formula	symmetry	system	method	remark	result	measured
Sn2NF4I	No. 47	-	DFT (PBEsol)	-	volume per atom 23 Å³/atom	-
TiTaNb2Ru4	No. 38	-	DFT (LDA)	-	DOS within ~0.2 eV of EF 0.970 states/eV per atom	-
InB5N4P2	Amm2	-	rev-vdW-DF2	-	theoretical energy band gap 0.0 eV	-
Ti3Pt2CuAl6	No. 44	+1% (010) biaxial strain	DFT (LDA)	-	DOS within ~0.4 eV of EF 0.529 states/eV per atom; E_strain 2.127 meV atom⁻¹; average of the two in-plane principal stresses (tension taken as positive) 2.332 GPa	-
Mn3Ni6InGa2	P-3m1	-2.4% biaxial strain in the (0001) plane	DFT (PBE)	-	volume per atom 12 Å³/atom	-
Cu4SeTe3	P-6m2	-	DFT (PBEsol)	doubtful	volume per atom 19 Å³/atom	-
Sr2MgWS6	No. 87	-	DFT (r2SCAN)	doubtful: it includes the strain energy of another functional's geometry	formation enthalpy -1.4 eV atom⁻¹	-
LuBa2Cu3O6	No. 123	-	PW91	-	volume per atom 15 Å³/atom	volume = 14.55 Å³/atom (diffraction)
SnGeO4	Pmn21	-2.4% biaxial strain in the (001) plane, other dimensions held	DFT (PBE)	-	average nearest-neighbour interatomic distance 1.935 angstrom; shortest Sn–neighbor distance in the first coordination shell 2.017 angstrom; largest Sn–ligand distance in the first coordination shell 2.070 angstrom	-
HfPtS4	P2/m	+1.6% uniaxial strain along [001]	PBE+D3(BJ)	-	lattice parameter a 5.589 angstrom; lattice constant b 3.588 angstrom; unit-cell parameter c 5.977 angstrom; mass per unit volume 6.955 g/cm3; average nearest-neighbour interatomic distance 2.448 angstrom; shortest Pt–neighbor distance in the first coordination shell 2.418 angstrom	-
FeIrCdPb	P4mm	-	SevenNet-l3i5 (machine-learned potential)	-	formation enthalpy 0.5 eV atom⁻¹	-
tetragonal SrSnO3	I4/mcm	-	DFT (PBE)	-	lattice parameter a 5.738 angstrom; unit-cell parameter c 8.352 angstrom; mass per unit volume 6.144 g/cm3; average nearest-neighbour interatomic distance 2.188 angstrom; shortest interatomic distance involving Sn 2.083 angstrom	SrSnO3 (orthorhombic, Pnma): density = 6.56 g/cm³ (powder, X-ray density)
NbCu5	No. 167	-	DFT (r2SCAN)	-	formation enthalpy 0.2 eV atom⁻¹	-
BaBeS2	No. 156	-	DFT (PBEsol)	without LO-TO splitting	highest phonon wavenumber at q = 0 (without LO–TO splitting) 577 cm-1	-
Hf3Ir	No. 194	at 5 GPa	PET-MAD-S 1.6 (machine-learned potential)	-	volume per atom 19 Å³/atom	-
InSe	-	sheet	HSE06@PBE	-	electron affinity χ 3.5 eV	-
rock-salt sodium fluoride	No. 225	[001]–[110] shear strain: +4.5%	GW (G0W0@PBE)	-	theoretical smallest direct gap 10.21 eV	unstrained NaF (Fm-3m): optical gap = 10.71 eV
Mg2CdZnO4	P4mm	+1.6% uniaxial strain along [110], other dimensions held	DFT (PBEsol)	-	E_strain 1.778 meV atom⁻¹; uniaxial stress (+ tensile, − compressive) 3.610 GPa	-
SrPbHf2O6	P4/mmm	-	SCAN	-	volume per atom 14 Å³/atom	-
ScInAl2N4	No. 156	-2% (10-10) biaxial strain	DFT (PBE)	-	theoretical energy band gap 1.6 eV	-
Mn2FeTe3	R32	-1.5% biaxial strain in the (0001) plane	PET-OMat-S (machine-learned potential)	-	E_strain 1.848 meV atom⁻¹; average of the two in-plane principal stresses (tension taken as positive) -0.542 GPa	-
CrMoN2	No. 164	-1.5% (0001) biaxial strain	DFT (PBE)	doubtful	volume per atom 9 Å³/atom	-
InGaS3	No. 148	+0.75% [0001] uniaxial strain	MACE-MPA-0 (machine-learned potential)	-	E_strain 0.360 meV atom⁻¹; uniaxial stress (+ tensile, − compressive) 0.752 GPa	-
NbCo2Pt	P4/mmm	-	DFT (PBEsol)	-	formation enthalpy -0.4 eV atom⁻¹	-